Calculated properties

r²SCAN predicts that MnRe6B3 (P6_3mc) has a mean atomic volume of 11.7 Å3/atom. r2SCAN+rVV10 gives Co3Sb4 (C2/m) a mean atomic volume of 18.1 Å3/atom. r2SCAN+U+rVV10 predicts that FeRhO6S (P-1) has a mean atomic volume of 11.0 Å3/atom. r²SCAN gives PdTe2 (R-3m) a mean atomic volume of 26.2 Å3/atom. As measured, PdTe2 (P-3m1) has a volume of 23.90 Å³/atom (113 K, diffraction). r2SCAN+rVV10 predicts that Mo2SnSe5 (P-1) has a mean atomic volume of 22.6 Å3/atom. r²SCAN predicts that OsW2C (R-3m) has a mean atomic volume of 13.0 Å3/atom. r2SCAN+rVV10 predicts that MoRuIn2Se6 (P-1) has a mean atomic volume of 25.3 Å3/atom. r²SCAN predicts that NiCo2B2 (C2/m) has a mean atomic volume of 8.3 Å3/atom. r²SCAN gives CoNdAsO (P4/nmm) a mean atomic volume of 16.6 Å3/atom. r2SCAN+U predicts that SnIn3Fe3CoO12 (P6_3mc) has a mean atomic volume of 11.9 Å3/atom. r²SCAN gives K3MnGa2O10H4 (P1) a mean atomic volume of 14.3 Å3/atom. r2SCAN+rVV10 gives GeS4 (P1) (nonmagnetic calculation) a mean atomic volume of 24.9 Å3/atom. r²SCAN gives CrTi3C (P2_1/m) a mean atomic volume of 14.0 Å3/atom. r²SCAN gives Ti4YN6 (Cmcm) a mean atomic volume of 10.5 Å3/atom. HSE06 gives Na3Si3N5 (Cm) a mean atomic volume of 11.5 Å3/atom. r²SCAN predicts that IrAu2Pt2O5 (P4_2/mmc) has a mean atomic volume of 13.4 Å3/atom.